1. strontium zirconium oxide SrZrO$_{3}$ (C2/m, no. 12): r²SCAN (remark: without LO-TO splitting) highest zone-center phonon frequency 657 cm⁻¹
2. CSi3 (P-6m2), +2.25% biaxial strain in the (0001) plane: r²SCAN (remark: without LO-TO splitting) highest zone-center phonon frequency 749 cm⁻¹
3. cesium rubidium lithium iodide CsRbLi$_{2}$I$_{4}$ (Imm2, no. 44): r²SCAN (remark: without LO-TO splitting) highest zone-center phonon frequency 321 cm⁻¹
4. H2InCl5 (P1), on the lattice of H2GaCl5: rVV10 (remark: without LO-TO splitting) highest zone-center phonon frequency 2612 cm⁻¹
5. calcium nickel nitride CaNiN (P4$_{2}$/mmc, no. 131): LDA (remark: without LO-TO splitting) highest zone-center phonon frequency 908 cm⁻¹
6. IrAg$_{2}$CuAl$_{4}$ intermetallic (P3m1, no. 156): HSE06 (remark: without LO-TO splitting) highest zone-center phonon frequency 375 cm⁻¹
7. NiCu (Pm-3m): HISS (remark: without LO-TO splitting) highest zone-center phonon frequency 264 cm⁻¹
8. Te (P3$_{1}$21, no. 152), under 1.5 GPa pressure: r²SCAN (remark: without LO-TO splitting) highest zone-center phonon frequency 137 cm⁻¹ [experiment: Te (P3221) at ambient pressure: highest zone-centre phonon 142 cm⁻¹ (Raman)]
9. In2Al2NP3 (Pmm2), -1.5% uniaxial strain along [010]: HSE06 (remark: without LO-TO splitting) highest zone-center phonon frequency 656 cm⁻¹
10. ZnSnSb2 (I-42d), +1.2% biaxial strain in the (001) plane: r²SCAN (remark: without LO-TO splitting) highest zone-center phonon frequency 193 cm⁻¹
11. lanthanum yttrium aluminum sulfide La$_{3}$YAl$_{4}$S$_{12}$ (Pm, no. 6): PBEsol (remark: without LO-TO splitting) highest zone-center phonon frequency 374 cm⁻¹
12. indium gallium phosphide In$_{4}$GaP$_{5}$ (I-4, no. 82), -4.5% [100] uniaxial strain: r²SCAN (remark: without LO-TO splitting) highest zone-center phonon frequency 361 cm⁻¹
13. ZnAlBO$_{4}$ (I-4, no. 82), biaxial ε$_{∥}$ = -1.6%, (001) plane: r²SCAN (remark: without LO-TO splitting) highest zone-center phonon frequency 939 cm⁻¹
14. magnesium scandium silicide MgScSi$_{2}$ (P4/mmm, no. 123), lattice parameters set to MgScGe$_{2}$ values: MACE-MPA-0 (machine-learned potential) (remark: without LO-TO splitting) highest zone-center phonon frequency 245 cm⁻¹
15. Ba$_{2}$LaSbO$_{6}$ (C2/m, no. 12): r²SCAN (remark: without LO-TO splitting) highest zone-center phonon frequency 721 cm⁻¹
16. WZrSiGe (Pmm2, no. 25): PBEsol (remark: without LO-TO splitting) highest zone-center phonon frequency 393 cm⁻¹
17. magnesium mercury sulfide MgHgS$_{2}$ (Pmc2$_{1}$, no. 26): r²SCAN (remark: without LO-TO splitting) highest zone-center phonon frequency 347 cm⁻¹
18. MgAgAs-type LuNiSb: PBEsol (remark: without LO-TO splitting) highest zone-center phonon frequency 196 cm⁻¹
19. Nb$_{2}$Pd intermetallic (Fmmm, no. 69), biaxial ε$_{∥}$ = +0.5%, (100) plane: PET-MAD-S 1.6 (machine-learned potential) (remark: without LO-TO splitting) highest zone-center phonon frequency 216 cm⁻¹
20. sodium tin hydride NaSnH (P2$_{1}$/m, no. 11): r²SCAN (remark: without LO-TO splitting) highest zone-center phonon frequency 1463 cm⁻¹
21. CdI2-type SiS$_{2}$, +0.5% [11-20] uniaxial strain: rVV10 (remark: without LO-TO splitting) highest zone-center phonon frequency 540 cm⁻¹ [experiment: unstrained SiS2 (bulk chain structure of edge-sharing tetrahedra, Ibam): highest zone-centre phonon 630 cm⁻¹ (Raman)]
22. wurtzite ZnTe (P63mc), +3% biaxial strain in the (11-20) plane: HSE06 (remark: without LO-TO splitting) highest zone-center phonon frequency 168 cm⁻¹ [experiment: unstrained ZnTe (zinc blende, F-43m): highest zone-centre phonon 177 cm⁻¹ (single crystal, 300 K, off-resonance Raman)]
23. Cd2MnS3 (P63mc): HSE06 (remark: not the ground state; without LO-TO splitting) highest zone-center phonon frequency 325 cm⁻¹
24. PbMg2S2Se (Cmc21): PET-MAD-S 1.6 (machine-learned potential) (remark: without LO-TO splitting) highest zone-center phonon frequency 360 cm⁻¹